DFT (PBE) predicts that indium antimonide (InSb) (under 6 GPa) (remark: without LO-TO splitting) has a highest zone-center phonon frequency of 195 cm⁻¹. When InSb (zinc blende, F-43m) at ambient pressure is measured, the highest zone-centre phonon is 180 cm⁻¹ (Raman spectroscopy).

DFT (PBEsol) gives Sc2AlN3 (space group I4/mmm) (+4.5% [001] uniaxial strain) an elastic constant C33 of 244.9 GPa, an elastic constant C44 of 171.2 GPa, an energy relative to the unstrained cell of 18.41 meV/atom, a uniaxial stress, positive in tension of 11.94 GPa, a Poisson's ratio (Hill average) of 0.177 and a longitudinal speed of sound in a polycrystal of 9.765 km/s.

rev-vdW-DF2 gives BInN2 (space group I-42d) a calculated smallest direct gap of 1.793 eV.

DFT (PBEsol) gives NbAl (space group I41/amd) a resistivity times mean free path, ρλ (in the basal plane) of 18.25 10⁻¹⁶ Ω m² and a resistivity times mean free path, ρλ (along c) of 8.435 10⁻¹⁶ Ω m².